* orthorhombic CrVO4 (space group Cmcm), transition: Néel: HSE06 fit to orders MFA antiferromagnetic ordering temperature T_N by total-energy mapping with the HSE06 hybrid functional 48 K, paramagnetic Curie temperature θp by energy-mapping analysis with HSE06 -40 K, magnon band width W_mag (HSE06 fit to spin configurations) 11 meV, magnon velocity from HSE06 energy mapping 3.3 km s⁻¹
* trigonal Tl2MoO4: r2SCAN meta-GGA mass per unit volume 6.83 g/cm3, energy above the convex hull of competing phases 9 meV atom⁻¹, crystal binding energy relative to isolated atoms 4.69 eV atom⁻¹
* MnPd5 (space group P-62m, No. 189): r2SCAN meta-GGA shear modulus G 52 GPa, Young modulus 142 GPa
* Ca3(BO3)P (space group P6_3/mmc, No. 194): r2SCAN meta-GGA heat of formation -2.60 eV atom⁻¹
* Na2AuBi2 (space group C2/m, No. 12): r2SCAN meta-GGA heat of formation -0.34 eV atom⁻¹
* BaPt2S3 (space group P4_12_12, No. 92): HSE06 hybrid DFT calculated band gap 2.07 eV
* Mn3Fe26 (space group R3m, No. 160): r2SCAN meta-GGA maximum local magnetic moment 3.12 Bohr magnetons, volume magnetization μ0M 1.96 T, magnitude of the spin polarization at the Fermi level 53 %, energy of the lowest non-ferromagnetic order relative to the ferromagnetic state -22 meV per magnetic atom
* cubic Laves phase NaPt2: r2SCAN meta-GGA V/N 17.6 Å3/atom [observed: volume 17.45 Å³/atom (diffraction)]
* Mg2ZnN2 (space group I4/mmm, No. 139): diffusion Monte Carlo on cohesion (with LDA's fixed nodes) atomisation energy per atom calculated with diffusion QMC 3.29 eV atom⁻¹
* α-Ga4GeO8 (space group C2/m, No. 12): HSE06 hybrid DFT calculated lowest direct bandgap 4.27 eV, calculated energy gap including spin-orbit interaction 4.25 eV
* Rb2Se2O5 (space group P1): DD-RSH-CAM with spin-orbit coupling calculated band gap 7.32 eV
* Ti2Ga (space group P6_3/mmc, No. 194): r2SCAN meta-GGA bulk modulus 119 GPa
* RbNa5Hg2 (space group Immm): r2SCAN meta-GGA total magnetic moment per atom 0.00 μ_B/atom
* kesterite Cu2ZnSiSe4: r2SCAN+rVV10 mass per unit volume 5.34 g/cm3, crystal binding energy relative to isolated atoms 3.68 eV atom⁻¹ [observed: Cu2ZnSiSe4 (orthorhombic wurtz-stannite, Pmn21): density 5.22 g/cm³ (observed)]
* pyrochlore In2Ru2O7: r2SCAN meta-GGA V/N 11.3 Å3/atom
* Zr3ZnN (space group Cmcm, No. 63): r2SCAN meta-GGA total magnetic moment per atom 0.00 μ_B/atom
* AgBiS2 (space group R-3m): r2SCAN meta-GGA mass per unit volume 7.11 g/cm3, energy above the convex hull of competing phases 10 meV atom⁻¹, crystal binding energy relative to isolated atoms 3.08 eV atom⁻¹ [observed: AgBiS2 (matildite, P-3m1): density 7.07 g/cm³]
* Rh4InAs3 (space group Pm, No. 6), (101) surface plane: r2SCAN meta-GGA γ_surf 1.27 J/m^2
* Tm2IrGa3 (space group P6_3/mmc, No. 194): r2SCAN meta-GGA shear modulus G 60 GPa, Young modulus 150.5 GPa
* MgCdZn2S4 (space group I-42m, No. 121): r2SCAN meta-GGA shear modulus G 25 GPa, Young modulus 68 GPa
* AsSeS (space group C2/m, No. 12): r2SCAN+rVV10 heat of formation -0.03 eV atom⁻¹
* TiMn (space group Pm-3m): r2SCAN+DMFT at 600 K with a fixed double counting, paramagnetic DMFT bandgap Eg in the PM phase 0.0 eV, mass enhancement m*/m from DFT+DMFT 1.42, γ_DMFT per f.u. 8.7 mJ/(mol K²), maximum root-mean-square z component of the instantaneous local moment in DMFT 1.94 Bohr magnetons, largest long-lived local moment of the paramagnet along a single axis from dynamical mean-field theory 0.49 Bohr magnetons
* V5Si3N (space group P6_3/mcm, No. 193), (21-32) surface plane: r2SCAN meta-GGA γ_surf 2.49 J/m^2
* Sc3CuO (space group Cmcm, No. 63): r2SCAN meta-GGA mass per unit volume 4.44 g/cm3, energy above the convex hull of competing phases 60 meV atom⁻¹, crystal binding energy relative to isolated atoms 5.18 eV atom⁻¹, Fermi-level density of states 0.93 per eV per atom